Experiment gives ZrC (Fm-3m) at ambient pressure a zone-centre TO phonon of 13 THz (zone-centre optical mode, TO and LO not distinguished). With PET-OMAD-S (machine-learned potential), we obtain for B1 ZrC (3 GPa) (remark: doubtful: the result may have an error that comes from the set-up or the analysis; without LO-TO splitting) an ω_max(Γ) of 410 cm-1. With DFT (PBEsol), we obtain for MoWN2 (space group #187) (remark: without LO-TO splitting) an ω_max(Γ) of 516 cm-1. With PET-OMAD-S (machine-learned potential), we obtain for GaAl3As4 (space group P-4m2) (remark: without LO-TO splitting) an ω_max(Γ) of 380 cm-1. With DFT (PBEsol), we obtain for cubic perovskite LiBaF3 (4 GPa) (remark: without LO-TO splitting) an ω_max(Γ) of 437 cm-1. With PET-OMAD-S (machine-learned potential), we obtain for beta-HGaO2 (remark: without LO-TO splitting) an ω_max(Γ) of 2186 cm-1. Experiment gives NiS (R3m) a highest zone-centre phonon of 370 cm⁻¹ (Raman). With DFT (PBEsol), we obtain for NiAs-type NiS (remark: without LO-TO splitting) an ω_max(Γ) of 291 cm-1. Calculations on AlB2-type NbB2 (space group #191) (uniaxial [11-20] strain of -1%) with DFT (PBEsol) (remark: without LO-TO splitting) yield an ω_max(Γ) of 833 cm-1. Calculations on AlBNP (space group #156) with DFT (PBEsol) (remark: without LO-TO splitting) yield an ω_max(Γ) of 856 cm-1.